Relaxed structures from a DFT study of rutile GeO2 (P42/mnm) with Cl on 2.08% of the O sites (1.5×10²¹ cm⁻³); periodic array of neutral dopants, at the undoped r2SCAN lattice

They can include metastable forms, forms that only their symmetry keeps from distorting, and reference structures, such as a clean host or a free molecule. Many lattices were held, and may come from another functional.

A doped cell (1 Cl, 24 Ge and 47 O atoms), relaxed in r2SCAN on the undoped crystal's lattice:
72
Lattice="0 8.8233 0 -8.8233 0 0 4.4117 4.4117 8.6103" pbc="T T T"
Ge -4.407 0.005 0
Cl -7.549 1.294 0
O -3.066 1.349 0.001
O -1.316 3.039 0.001
O -5.726 3.096 0
Ge -8.818 4.417 0
Ge -4.402 4.421 0.001
O -3.102 5.723 0
O -7.476 5.759 0
O -1.473 7.35 0
O -5.783 7.506 0
Ge -0.246 8.572 0
O -0.927 0.785 1.434
Ge -2.213 2.204 1.441
O -3.558 3.55 1.448
O -5.274 5.264 1.448
O -0.874 5.256 1.436
Ge -6.619 6.609 1.441
O -8.035 7.898 1.433
O -3.567 7.95 1.437
O -5.234 0.909 1.454
O -7.912 3.593 1.456
Ge -2.265 6.559 1.462
Ge -6.467 2.354 1.572
O -1.332 3.056 2.86
Ge -4.385 4.438 2.895
Ge 0.002 4.418 2.877
O -3.08 5.744 2.879
O 1.355 5.755 2.884
O -5.766 7.491 2.86
O -1.367 7.455 2.856
Ge -4.405 8.825 2.877
Ge 0.001 8.825 2.864
O -3.07 10.18 2.884
O 1.38 10.205 2.87
O -5.702 3.12 2.978
Ge -2.198 2.214 4.306
O 0.857 3.547 4.312
O -3.528 3.576 4.323
O -5.249 5.294 4.323
O -0.866 5.267 4.3
Ge -6.61 6.625 4.306
Ge -2.212 6.611 4.273
O -3.555 7.958 4.3
O 0.884 7.988 4.288
O -5.278 9.679 4.312
O -0.837 9.706 4.288
Ge 2.2 11.023 4.338
O -1.29 7.531 5.634
Ge -4.411 4.413 5.747
Ge 0.007 4.414 5.734
O -3.031 5.793 5.74
O 1.342 5.768 5.728
Ge -4.409 8.83 5.734
Ge 0.027 8.85 5.716
O -3.056 10.167 5.728
O 1.332 10.156 5.732
O -5.778 3.044 5.755
O -1.354 3.079 5.751
O -5.743 7.467 5.752
Ge -2.056 6.765 7.039
Ge 2.147 10.97 7.149
O 3.485 5.197 7.177
O -0.822 5.319 7.157
Ge 2.199 6.615 7.171
O -3.501 8.005 7.155
O 0.854 7.962 7.163
O -0.862 9.675 7.163
O 3.537 9.667 7.175
Ge -2.206 11.021 7.17
O -3.623 12.31 7.177
O 0.845 12.362 7.175
